## spinel MoNa₂O₄
r2SCAN+rVV10 results
modulus of elasticity in shear: 35 GPa
modulus of elasticity in tension: 90 GPa

## Ca₂O₈Ti₃ (space group C2/m), start: r²SCAN
G0W0 from r2SCAN results
minimum direct band gap Eg (G0W0 on r2SCAN): 5.07 eV
smallest vertical gap minus band gap by single-shot GW on r2SCAN orbitals: 0.18 eV

## O₉Sc₄Sr₃ (space group R3), site: Sr1
an estimate of Ce³⁺'s light (PBEsol ΔSCF and a learned potential's force constants, scaled to measurement) results
estimated Ce³⁺ 5d→4f emission energy: 2.11 eV

## zinc-blende BePo, (1 1 0) surface plane
r2SCAN meta-GGA results
specific surface energy: 0.35 J/m2

## PdGeS (space group Pca21), (010) surface
RPBE results
O adsorption energy (RPBE): 1.759 eV
DFT-RPBE OOH adsorption energy: 4.61 eV
RPBE adsorption energy difference ΔE_O − ΔE_OOH: -2.85 eV

## Br₆Na₂Re (space group R3̄)
r2SCAN+rVV10 results
modulus of elasticity in shear: 9 GPa
modulus of elasticity in tension: 22 GPa

## NiO₁₅V₉ (space group P1̄)
r2SCAN+rVV10 results
bulk elastic modulus: 235 GPa

## ordered BeSnAs₀.₅P₁.₅ (space group C2), Liᵢ center
the study of a defect (r2SCAN, against HSE06's band edges) results
defect formation enthalpy at mid-gap EF under the growth conditions most favourable to the defect: 0.91 eV
interstitial formation energy at mid-gap (elemental reference): -0.18 eV

## Ni₃Rh₃Ta₂ (space group Pmmm)
r2SCAN meta-GGA results
heat of formation: -0.50 eV/atom

## NiAl3 (space group Pnma)
r2SCAN, from the Fermi surface results
directionally averaged Drude plasma energy: 4.85 eV

## ordered Ta₀.₅Nb₀.₅Te₂ (space group P1)
r2SCAN+rVV10, for its lowest face results
surface energy: 0.23 J/m2
WF: 4.98 eV

## BiPdS (space group P2₁3), (1 0 0) surface plane
r2SCAN meta-GGA results
E_ads(O) from r2SCAN: 1.79 eV
ΔE_ads(CO) at the r²SCAN level: -0.63 eV
r²SCAN adsorption energy difference ΔE_O − ΔE_CO: 2.423 eV

## Br₄Rb₂Sr (space group Pbam)
r2SCAN+rVV10 results
modulus of elasticity in shear: 8 GPa
modulus of elasticity in tension: 20 GPa

## lizardite (H₄Mg₃O₉Si₂) (space group P31m)
DD-r2SCANH results
computed band-gap energy: 8.88 eV

## Ge₂MnZr (space group Pbam)
r2SCAN meta-GGA results
volume: 16.5 Å³/atom

## AsCu₃S₃Se (space group Cm)
a search for surface states (r2SCAN) results
remark: may differ on a face or cut of like energy
surface band gap (semilocal DFT): 0.00 eV

## Mn7GeN2 (space group P4/mmm)
r2SCAN+rVV10 results
magnetization M: 0.26 Bohr magnetons per atom

## LaPd2Sb2 (space group P4/nmm), (102) surface
r2SCAN+rVV10 results
specific surface energy: 1.09 J/m2

## B2 RuSi, (2 1 0) surface plane
r2SCAN+rVV10 results
specific surface energy: 2.35 J/m2

## YCu6In6 (space group Immm), (101) surface
r2SCAN meta-GGA results
specific surface energy: 1.04 J/m2

## Ag₃Pd₂Sr (space group P6/mmm), (303̄1) surface plane
r2SCAN meta-GGA results
specific surface energy: 1.04 J/m2

## MnPdAs (space group P-62m)
r2SCAN meta-GGA results
volume: 16.1 Å³/atom

## AlGePo (space group R3̄m)
HSE06 hybrid DFT results
computed band-gap energy: 0.65 eV

## β-N₄Si₃ (space group P6₃/m), Te_{N} center
the study of a defect in HSE06 (with r2SCAN's lattice and size correction) results
HSE06 donor ionization energy: 1.83 eV
HSE06 acceptor ionisation energy of the defect, measured from the top of the valence band: 3.94 eV
HSE06 trap depth of the deepest defect level, relative to the nearest band edge: 1.83 eV

## Ag₇Cd₄CuS₁₆Si₄ (space group I4̄)
r2SCANh results
bandgap calculated with spin–orbit coupling (SOC): 1.96 eV
crystal density: 4.50 g/cm3
energy above the convex hull of competing phases: 17 meV per atom

## ZrTiN2 (space group R-3m), dilute In solute
r2SCAN meta-GGA results
solution energy of In relative to its pure element: 2.20 eV
ΔH_sol(In) at saturation: 2.20 eV
ΔV per In atom: 1.5 Å³

## BaIr₂Sb₂ (space group P2₁/m)
r2SCAN meta-GGA results
heat of formation: -0.58 eV/atom

## F₄Na₂Pd (space group P2₁/c)
r2SCAN+rVV10 results
heat of formation: -2.35 eV/atom

## CoCuGe₂Zr₂ (space group Pmc2₁), (0 0 1) surface plane
r2SCAN+rVV10 results
specific surface energy: 2.35 J/m2

## BaCuLaS₃ (space group Pnma), (1 0 1) surface plane
r2SCAN meta-GGA results
E_vac − E_VBM: 4.28 eV

## K₃O₈TmV₂ (space group P3̄m1), (0001) surface plane
r2SCAN+rVV10 results
remark: the crystal distorts in a learned potential; 4f levels left out
χ (semilocal DFT): 2.71 eV
semi-local DFT ionization potential (IP): 6.49 eV

## HoCrO4 (space group I41/amd)
r2SCAN+U results
remark: 4f moments left out
site magnetic moment (max.): 0.80 μ_B
saturation magnetization: 0.15 T
energy advantage of parallel spin alignment over the best alternative arrangement: 5 meV per magnetic atom